Simulation summary

BaMn3Ge2 (P63/mmc) by r2SCAN -> shear modulus G 32.0 GPa, elastic modulus 81.1 GPa, Poisson coefficient 0.27, calculated density 5.77 g/cc, bulk modulus under hydrostatic loading 57.2 GPa, universal anisotropy index A^U 0.25
BeRu2W (Fm-3m, No. 225) by r2SCAN -> PDOS(E_F) of tungsten 5d orbitals per eV per atom of W 0.16, PDOS(E_F) of ruthenium 4d orbitals per eV per atom of Ru 0.083
HgYRbTe3 (Cmcm, No. 63) by r2SCAN+rVV10 -> calculated energy band gap 1.26 eV
Tl2GeF4 (Fmm2) by r2SCAN -> avg. Bader charge (Tl) 0.85 e, avg. Bader charge (Ge) 1.47 e, avg. Bader charge (F) -0.79 e
Sc4Ir2Al (R-3m) by r2SCAN -> Sc 3d orbital occupancy per atom 1.8, centre of gravity of the occupied Sc 3d states with respect to the Fermi energy -2.11 eV, Ir 5d orbital occupancy per atom 8.1, centre of gravity of the occupied Ir 5d states with respect to the Fermi energy -2.88 eV, Al 3p orbital occupancy per atom 2.7, centre of gravity of the occupied Al 3p states with respect to the Fermi energy -2.47 eV
OsLa7Br12 (R-3, No. 148) by r2SCAN+rVV10 -> distance to the convex hull 25 meV per atom, cohesive energy per atom 4.70 eV atom⁻¹, calculated density 4.99 g/cc, formation energy with SOC -1.898 eV atom⁻¹
AcNiPuS4 (P-1) by r2SCAN -> size of the spin moment per nickel atom with spin-orbit interaction included 0.98 μ_B, size of the spin moment per plutonium atom with spin-orbit interaction included 4.34 μ_B
CoNiY2O6 (P21/c, No. 14) by r2SCAN+U -> bulk modulus B 192 GPa
Y2ScIn9 (P4/mmm) by r2SCAN -> ε″ (interband, 3 eV) 12, ε″ (interband, 5 eV) 7.2
Zr2AgGa3 (Cm) by r2SCAN -> shear modulus G 59.0 GPa, elastic modulus 152 GPa, Poisson coefficient 0.29, calculated density 7.73 g/cc, bulk modulus under hydrostatic loading 120 GPa, universal anisotropy index A^U 1.2
AuBa8N2 (C2/m, No. 12) by r2SCAN+rVV10 -> calculated energy band gap 0.00 eV
Tl2CeP2S7 (P21/c) by r2SCAN+rVV10 -> mean Bader atomic volume of thallium 31.3 Å3, mean Bader atomic volume of cerium 20.1 Å3, mean Bader atomic volume of phosphorus 9.9 Å3, mean Bader atomic volume of sulfur 28.4 Å3
CaLa2Sb2 (P4/mbm) by r2SCAN+rVV10 -> Ca-site V_zz -0.54 ×10²¹ V/m², quadrupole asymmetry parameter for calcium 0.00, magnitude of e²qQ/h at the Ca site 0.533 MHz, highest NQR transition frequency for Ca 0.114 MHz, La-site V_zz -8.55 ×10²¹ V/m², quadrupole asymmetry parameter for lanthanum 0.37
In2BaSe4 (I422, No. 97) by r2SCAN+rVV10 -> calculated min. direct gap 2.43 eV; vs measured: In2BaSe4 (Fddd): band gap = 2.62 eV (single crystal, 11 K, optical energy gap)
Sn3In4MgBa2 (P-4m2, No. 115) by r2SCAN -> ε″ (interband, 3 eV) 15, ε″ (interband, 5 eV) 4.4
Bi3SnY8Te4 (R-3m, No. 166) by r2SCAN+rVV10 -> L* value 66, CIELAB red-green coordinate a* -2, b* 0.00, colour coordinate C* (CIELAB) 2
GaCo3Tb3 (Cmcm, No. 63) by r2SCAN -> formation enthalpy -0.28 eV atom⁻¹
YAu9Zn3 (C2/m) by r2SCAN -> ε″ (interband, 0.5 eV) 116, ε″ (interband, 0.75 eV) 74, ε″ (interband, 1 eV) 47, ε″ (interband, 1.25 eV) 33, ε″ (interband, 1.5 eV) 24, ε″ (interband, 2 eV) 12
Nb4CaSe8 (C2/m, No. 12) by r2SCAN -> shortest Nb–Se bond length 2.55 Å, shortest Ca–Se bond length 2.87 Å
SnCaBa2Te4 (P2/m, No. 10) by r2SCAN+rVV10 -> hole effective mass at 4° from the normal to the ab plane 0.65 m_e, m_h* (∥ b) 0.98 m_e, effective mass of holes at 4° to the a-axis 1.7 m_e
Li4MgN3H3 (Imm2) by r2SCAN -> calculated min. direct gap 3.35 eV
TlYZnSe3 (Cmcm) by r2SCAN+rVV10 shifted to the HSE06 gap -> direct absorption edge (α = 1 μm⁻¹) 2.84 eV, calculated offset of the absorption onset above the band gap 0.12 eV, direct absorption edge (α = 10 μm⁻¹) 3.34 eV, direct-transition absorption coefficient α(589 nm) 0.00 per μm, photovoltaic efficiency limit of a 0.5 μm film from direct optical transitions 6.2 %
SnIr2La2 (C2/c, No. 15) by r2SCAN -> DOS at E_F 0.56 per eV per atom
Np2O5Cl4 (P-1, No. 2) by r2SCAN+rVV10 -> valence-band separation E_v1 − E_v2 0.15 eV